{"compound": "LiNbO3-type manganese titanate", "expt.": "ordered moment = 3.9 μB (for Mn, 2 K, neutron diffraction)", "method": "LDA", "maximum spin magnetic moment on a single atom [μ_B]": 4.447}
{"compound": "Sr2CaMn4O8", "space_group": "Cmmm", "method": "PBE+U", "unit-cell parameter a [Å]": 4.019, "lattice parameter b [Å]": 27.48, "c-axis length [Å]": 3.869}
{"compound": "orthorhombic ordered AlP0.75As0.25", "space_group": "Amm2", "system": "[010] axis strained uniaxially by -1.2%", "method": "HSE06", "calculated band-gap energy [eV]": 2.00}
{"compound": "rhombohedral ordered Bi2S1.5Te1.5", "space_group": "R3m", "system": "[1-100] axis strained uniaxially by +2%", "method": "PET-MAD-S 1.6+D3(BJ) (machine-learned potential)", "V/N [Å³ per atom]": 30.1}
{"compound": "cubic W3Ni", "space_group": "Fm-3m", "method": "PBEsol", "bulk modulus [GPa]": 289}
{"compound": "SnSi3", "space_group": "P-4m2", "system": "+2% biaxial strain in the (110) plane, other dimensions held", "method": "PBEsol", "lowest zone-center optical phonon frequency (negative if imaginary) [cm^-1]": 97.01}
{"compound": "hexagonal Rb3Sb (rubidium antimonide)", "space_group": "P63/mmc", "system": "fixed K3Sb cell", "expt.": "Rb3Sb (cubic, Li3Bi type, Fm-3m): band gap = 1.0 eV (p-type)", "method": "r²SCAN", "calculated direct gap Eg,dir [eV]": 0.775}
{"compound": "orthorhombic MnNb", "space_group": "Cmmm", "method": "PW91", "magnetization M [μB/atom]": 0.28}
{"compound": "Ba2RuPbO6", "space_group": "P4/mmm", "method": "SevenNet-l3i5 (machine-learned potential)", "lowest zone-center optical phonon frequency (negative if imaginary) [cm^-1]": -98.30}
{"compound": "GeSSe", "space_group": "P3m1", "method": "PBE+D3(BJ)", "remark": "doubtful", "lowest zone-center optical phonon frequency (negative if imaginary) [cm^-1]": 130.5}
{"compound": "rhombohedral PtCoRu2Si8", "space_group": "R3m", "method": "vdW-DF-C09", "E_form [eV per atom]": -0.35}
{"compound": "SrBiNO2", "space_group": "I4/mcm", "system": "at 5 GPa", "method": "AM05", "remark": "doubtful", "D(E) averaged from about 0.2 eV below to about 0.2 eV above EF [states/eV per atom]": 0.338}
{"compound": "In6AlP2As5", "space_group": "Cm", "method": "PET-OMat-S (machine-learned potential)", "E_form [eV per atom]": -0.26}
{"compound": "hexagonal Co3La7", "space_group": "P63mc", "method": "PBE", "remark": "without LO-TO splitting", "highest-frequency Γ mode without LO–TO splitting [cm^-1]": 133}
{"compound": "tetragonal Co2IrTa", "space_group": "P4/mmm", "system": "+3.38% [110]/[001] shear strain", "method": "PBE", "remark": "without LO-TO splitting", "highest-frequency Γ mode without LO–TO splitting [cm^-1]": 247}
{"compound": "Zn8S5Se3", "space_group": "P3m1", "system": "+3% biaxial strain in the (0001) plane, other dimensions held", "method": "PET-OMat-S+D3(BJ) (machine-learned potential)", "strain energy per atom [meV/atom]": 18.31, "average in-plane normal stress (+ tensile, − compressive) [GPa]": 4.416}
{"compound": "cubic PtZrGe", "space_group": "F-43m", "method": "PBE", "hole conductivity effective mass (directional harmonic mean) [m0]": 0.372, "Voigt–Reuss–Hill shear modulus [GPa]": 59.80, "modulus of elasticity (Hill average) [GPa]": 157.7, "single-crystal elastic constant C11 [GPa]": 203.5, "single-crystal elastic constant C12 [GPa]": 115.4}
{"compound": "wurtzite mercury sulfide", "expt.": "HgS (cinnabar (alpha), P3121): band gap = 2.1 eV (direct)", "method": "PBEsol0", "calculated direct gap Eg,dir [eV]": 0.904}
{"compound": "TiSi", "space_group": "Cmmm", "method": "PBE", "lowest zone-center optical phonon frequency (negative if imaginary) [cm^-1]": 128.9}
{"compound": "monoclinic CoIr5Si2Ge", "space_group": "Pm", "method": "PBE", "magnetization M [μB/atom]": 0.17}
{"compound": "orthorhombic TaScB2", "space_group": "Pmn21", "system": "+1.5% isotropic strain within the (010) plane", "method": "PBEsol", "longest Ta–neighbour distance in the first coordination sphere [Å]": 2.666, "out-of-plane strain ε⊥ for the (010) orientation [%]": -0.781}
{"compound": "cubic TiSiO4 (titanium orthosilicate)", "space_group": "F-43m", "method": "PBE", "CBM effective mass [m0]": 3.66}
{"compound": "hexagonal GaTe (gallium telluride)", "space_group": "P63/mmc", "system": "fixed GaSe cell", "expt.": "unstrained GaTe (C2/m): band gap = 1.66 eV (298 K)", "method": "LDA (VWN)", "calculated band-gap energy [eV]": 0.00}
{"compound": "monoclinic ordered Ta0.5Nb0.5As0.25P0.75", "space_group": "C2", "system": "[010] axis strained uniaxially by -2%", "method": "PET-MAD-S 1.6 (machine-learned potential)", "V/N [Å³ per atom]": 16.1}
{"compound": "alpha-titanium", "space_group": "P63/mmc", "system": "under biaxial strain of -2.4% in the (0001) plane, other dimensions fixed", "method": "r²SCAN", "lowest zone-center optical phonon frequency (negative if imaginary) [cm^-1]": 142.9}
{"compound": "trigonal Bi2PbSb2Te7", "space_group": "P3m1", "method": "LDA", "remark": "doubtful: the gap is so narrow that the bands may be inverted", "CBM effective mass [m0]": 0.10}
{"compound": "CrTiCN", "space_group": "Cm", "method": "PBEsol", "V/N [Å³ per atom]": 9.0}
{"compound": "cubic NiCo3Fe4", "space_group": "Im-3m", "method": "PBEsol", "lowest zone-center optical phonon frequency (negative if imaginary) [cm^-1]": -58.45}
{"compound": "B2 ScRu", "space_group": "Pm-3m", "system": "+2% biaxial strain in the (111) plane", "method": "PET-OMAD-S (machine-learned potential)", "strain energy per atom [meV/atom]": 6.745, "average in-plane normal stress (+ tensile, − compressive) [GPa]": 3.430}
{"compound": "monoclinic ScNbO4 (scandium niobate)", "space_group": "P21/c", "method": "PBE", "E_form [eV per atom]": -2.93}
{"compound": "orthorhombic ScBN2", "space_group": "Amm2", "method": "LDA", "D(E) averaged from about 0.4 eV below to about 0.4 eV above EF [states/eV per atom]": 0.192}
{"compound": "orthorhombic GaAu", "space_group": "Cmmm", "method": "LDA", "remark": "doubtful", "mean carrier speed at the Fermi energy [10⁵ m/s]": 10.66}